Simulation summary

Compound; Space group; System; Method; V/N [A^3/atom]; experiment
orthorhombic VMnB4 (vanadium manganese boride); Pmmm; -; MACE-MPA-0 (machine-learned potential); 7.6; -
rock-salt NaCl; Fm-3m; at 4 GPa; PET-OMat-S+D3(BJ) (machine-learned potential); 19.4; NaCl (Fm-3m) at ambient pressure: volume 21.99 Å³/atom (293 K, diffraction)
rhombohedral ordered Ge0.2Si0.8C; R3m; at 10 GPa; GFN1-xTB (tight binding); 11.1; -
monoclinic WRu3O8 (tungsten ruthenium oxide); P2/m; -; DFT-PBEsol; 10.6; -
Ta3Ru2; P4/mmm; at 1.5 GPa; DFT-PBEsol; 15.8; -
In3AlAs3P; R3m; -; DFT-PBEsol; 26.1; -
FePtPdNi; Pmmm; -2.4% biaxial strain in the (010) plane; SevenNet-0 (machine-learned potential); 13.3; -
Mo4S4SeTe3; Cm; -0.8% biaxial strain in the (100) plane; PBE+D3(BJ); 19.9; -
tetragonal CCr2NNb2; P4mm; -; PET-OMat-S (machine-learned potential); 11.6; -
HfTi3N4; R-3m; +1% uniaxial strain along [0001]; DFT (r2SCAN); 10.1; -
tetragonal Ba4BiSb (barium bismuth antimonide); I4mm; -2.4% biaxial strain in the (001) plane; PET-MAD-S 1.6 (machine-learned potential); 42.1; -
Na2Nb3S6; R32; -; DFT-PBEsol; 19.0; -
orthorhombic H4O3Sr; Pmc2_1; -0.8% biaxial strain in the (100) plane; optB88-vdW; 9.1; -
rhombohedral ordered ScIn0.5Al0.5O3; R3; -; LAK; 11.3; -
rhombohedral ordered Mg0.5Zn0.5Se; R-3m; -; PET-OMat-S+D3(BJ) (machine-learned potential); 19.3; -
α-N4Si3; -; -; DFT-PBEsol; 10.5; volume 10.49 Å³/atom (diffraction)